Calculated properties

Calculations on As₃Ga₇P₃Sb (space group R3m, no. 160) (+1.2% uniaxial deformation along [0001]) with r2SCANh yield a computed energy band gap of 0.6 eV.
Calculations on AgGaTe₂ (space group I4̄2d, no. 122) ((110) plane strained biaxially by +3%) with DD-r2SCANH yield a computed energy band gap of 1.1 eV. Measurements on unstrained AgGaTe2 (chalcopyrite, I-42d) find a band gap of 1.32 eV (direct).
Calculations on HfTaW2Si2 (space group Fmm2) with MS-B86bl yield a computed energy band gap of 0.0 eV.
With optB88-vdW, we obtain for Ba₂O₇Ta₂ (space group Imma, no. 74) (under +3.6% shear between [001] and [010]) a computed energy band gap of 3.1 eV.
Calculations on AuCu₂Se₄V (space group P4̄2m, no. 111) (lattice parameters set to AgCu₂VSe₄ values) with DFT (LDA) yield a computed energy band gap of 0.6 eV.
Calculations on CaCoO₆Pt (space group P312, no. 149) (lattice parameters set to CaIrPtO₆ values) with hybrid DFT (HSE06) (remark: doubtful: the run may have ended in a false, metastable or unconverged electronic or spin state) yield a computed energy band gap of 0.0 eV.
With hybrid DFT (HSE06), we obtain for Cl₂Pb₃S₂ (space group C2/m, no. 12) a computed energy band gap of 2.1 eV.
Calculations on Cd₂In₂S₈Zn₃ (space group F222, no. 22) ((001) plane strained biaxially by -1.2%) with HSEsol yield a computed energy band gap of 2.3 eV.
With DFT (r2SCAN), we obtain for CSiW₂ (space group Imm2, no. 44) a computed energy band gap of 0.0 eV.
With MN12-SX, we obtain for AlGa₂ (space group Fd3̄m, no. 227) a computed energy band gap of 0.0 eV.
Calculations on CsRbLi2S2 (space group P4mm) with optB88-vdW yield a computed energy band gap of 2.7 eV.
With WC, we obtain for As₂BaMg₂ (space group I4/mmm, no. 139) a computed energy band gap of 0.5 eV.
With r2SCAN+rVV10+SOC, we obtain for Al₂In₂N₃Sb (space group Pmm2, no. 25) a computed energy band gap of 0.0 eV.
With hybrid DFT (HSE06), we obtain for β-TaNO (space group P21/c) a computed energy band gap of 3.1 eV. In experiments on it, the band gap is 2.5 eV (approximate value).
With DFT (r2SCAN), we obtain for As₇Ga₂In₅ (space group R3m, no. 160) (remark: doubtful: the gap is so narrow that the bands may be crossed or inverted) a computed energy band gap of 0.1 eV.
With hybrid DFT (HSE06), we obtain for Fr2K2OBr2 (space group I4/mmm) a computed energy band gap of 2.2 eV.
Calculations on Pb2SeTe (space group P4/nmm) with MS-PBEl yield a computed energy band gap of 0.5 eV. In experiments on PbSe0.5Te0.5 (alloy, Fm-3m), the band gap is 0.3 eV (300 K, optical gap).
With hybrid DFT (HSE06), we obtain for Cd₂HgTe₆Zn₃ (space group P3m1, no. 156) a computed energy band gap of 1.2 eV.
With HLE17, we obtain for Al2S2Se (space group C2/m) a computed energy band gap of 2.8 eV.
With DFT (r2SCAN), we obtain for AlGaN₃Sc (space group P3m1, no. 156) (+0.5% uniaxial deformation along [11̄00]) a computed energy band gap of 1.7 eV.
With hybrid DFT (HSE06), we obtain for K₃MoNaO₈W (space group P3m1, no. 156) a computed energy band gap of 6.1 eV.
With DFT (PBEsol), we obtain for NV₆ (space group P3̄1m, no. 162) (lattice parameters set to Ti₆N values) a computed energy band gap of 0.0 eV.
Calculations on Au5Sn (space group R32) with hybrid DFT (HSE06) yield a computed energy band gap of 0.0 eV. Experimentally, it has a band gap of 0 eV (a metal, no gap).
Calculations on AsGa₃Sb₂ (space group P3m1, no. 156) (external pressure of 6 GPa) with hybrid DFT (HSE06) (remark: doubtful) yield a computed energy band gap of 0.3 eV.